PBE predicts that Ti9ZrGe6 [Amm2] (-1.6% biaxial strain in the (010) plane) has a cell volume per atom of 16.3 Å³/atom. optB88-vdW gives ReMoS4 [P-6m2] a density of states N(E) averaged over approximately EF ± 0.2 eV of 0.570 states/eV per atom. PW91 gives V2NbTaO10 [Pm] (+3.38% shear strain between [010] and [100]) a hole effective mass (harmonic mean over directions) of 2.571 m_0, a ΔE vs. the undeformed cell of 1.881 meV per atom and a τ of 1.382 GPa. PBEsol predicts that AlB4N5 [R3m] has a cell volume per atom of 6.7 Å³/atom. HSE06 gives HfZrPb2O6 [P4/mmm] a calculated minimum direct energy gap of 3.518 eV. PBEsol gives Nb3TaP4 [Cc] (Cc order with 38% unlike pairs) a crystal density of 7.791 g/cm³, a mean distance to the closest neighbouring atom of 2.517 angstrom, an a of 9.373 angstrom, a unit-cell edge length b of 9.374 angstrom, a unit cell dimension c of 6.127 angstrom and a β angle of the conventional unit cell of 112.5 degrees. PBEsol gives Ba2CuTeO6 [I4/mmm] (+3% biaxial strain in the (110) plane) an a of 5.670 angstrom, a unit cell dimension c of 8.570 angstrom, a crystal density of 6.783 g/cm³, a mean distance to the closest neighbouring atom of 2.122 angstrom, a smallest first-neighbour distance of oxygen of 1.929 angstrom and a maximum first-shell bond length around oxygen of 2.152 angstrom. MACE-MPA-0 (machine-learned potential) gives W2TaN3 [Amm2] (+1.5% biaxial strain in the (100) plane) a ΔE vs. the undeformed cell of 10.60 meV per atom and an avg. in-plane stress (+ = tension) of 10.40 GPa. LDA gives LiMnAs [P4/nmm] (+1% biaxial strain in the (001) plane, other dimensions held) a magnetization M of 0.00 μB/atom. PBEsol gives Sn2AuPd3 [P-3m1] (+2% uniaxial strain along [1-100], other dimensions held) a density of states N(E) averaged over approximately EF ± 0.2 eV of 0.361 states/eV per atom, a ΔE vs. the undeformed cell of 3.908 meV per atom and a σ (uniaxial, tension positive) of 3.685 GPa. PBE+D3(BJ) gives In2GaAlSb4 [P-4m2] (+3% uniaxial strain along [001], other dimensions held) a calculated E_gap of 0.00 eV. PBEsol gives RbBr2I [P4/mmm] a crystal density of 2.784 g/cm³, a mean distance to the closest neighbouring atom of 2.883 angstrom, an a of 5.090 angstrom, a unit cell dimension c of 8.570 angstrom and a mean distance d_avg of the 2 nearest atoms from the I site of 3.070 angstrom. Experiment gives RbBr2I (phase not stated) a density of 3.84 g/cm³. PBE predicts that Sr2YInTe5 [Cmc21] has a softest optical mode frequency at q = 0 (negative if unstable) of 30.56 cm^-1. HSEsol gives SnFeF4 [Cmmm] a magnetization M of 0.67 μB/atom. PBEsol predicts that InSc2Y2N5 [P1] (P1 order with 53% unlike pairs) has a crystal density of 5.897 g/cm³, a mean distance to the closest neighbouring atom of 2.269 angstrom, an a of 5.699 angstrom, a unit-cell edge length b of 6.630 angstrom and a unit cell dimension c of 7.398 angstrom. SevenNet-l3i5 (machine-learned potential) predicts that GaInSe2 [P4/ncc] (remark: doubtful: it includes the strain energy of another functional's geometry) has a formation energy from the elements of -0.51 eV/atom. rev-vdW-DF2 gives SnTaSe4 [P2/m] a crystal density of 6.819 g/cm³, a mean distance to the closest neighbouring atom of 2.631 angstrom, an a of 5.999 angstrom, a unit-cell edge length b of 3.658 angstrom, a unit cell dimension c of 6.832 angstrom and a β angle of the conventional unit cell of 91.40 degrees. PBEsol gives TiSc3O6 [P-62m] (on the lattice of Y3TiO6) a density of states N(E) averaged over approximately EF ± 0.2 eV of 0.646 states/eV per atom, a spin polarization near EF of 43.06 % and a largest local spin magnetic moment μ_spin of 0.300 μ_B. r²SCAN gives rock salt hafnium(III) nitride [Fm-3m] a cell volume per atom of 11.5 Å³/atom. As measured, HfN (Fm-3m) has a volume of 11.53 Å³/atom (diffraction). PBE0 predicts that SnGeHf2O8 [Cmm2] (at 4 GPa) has a calculated E_gap of 4.92 eV. RPBE predicts that a two-dimensional crystal of gallium monosulfide (GaS) (+0.5% uniaxial strain in its plane, at right angles to a shortest lattice vector) has a softest optical mode frequency at q = 0 (negative if unstable) of 71.13 cm^-1. PBE+U gives V2Li5F13 [C2/m] a formation energy from the elements of -3.06 eV/atom. PET-MAD-S 1.6 (machine-learned potential) gives AlGa2InS6 [R3] a formation energy from the elements of -0.81 eV/atom. PBEsol gives ZnCdTe2 [R3m] a total-energy difference E − E_P-4m2 of 6.88 meV per atom. PBEsol gives NiAs-type manganese monoselenide [P63/mmc] (+2% biaxial strain in the (0001) plane) a cell volume per atom of 18.1 Å³/atom. Experiment gives unstrained MnSe (P63mc) a volume of 24.70 Å³/atom (diffraction). RPBE gives Si2As3PO14 [P1] (+1% biaxial strain in the (001) plane) an electron effective mass of 0.49 m_0. PBEsol+D3 gives Cd3ZnS3Se [R3m] (+2.4% biaxial strain in the (10-10) plane) a cell volume per atom of 23.6 Å³/atom. PBE gives WAs [I41md] (on the lattice of NbAs) a density of states N(E) averaged over approximately EF ± 0.2 eV of 0.735 states/eV per atom and an average electron speed at the Fermi level of 3.615 10⁵ m/s. LAK predicts that alpha-quartz silicon(IV) oxide [P3221] (-1% biaxial strain in the (0001) plane) (remark: doubtful) has a hole effective mass (harmonic mean over directions) of 3.330 m_0. PBEsol gives AsNbO4 [P-1] a static dielectric constant κ of 22.3. vdW-DF predicts that CoAgNi [P3m1] (-2.25% uniaxial strain along [0001]) (remark: doubtful) has a magnetization M of 0.00 μB/atom. PET-OMat-S (machine-learned potential) gives Al4Cu3NiTi4 [Pm] (-0.75% biaxial strain in the (001) plane) a cell volume per atom of 14.4 Å³/atom.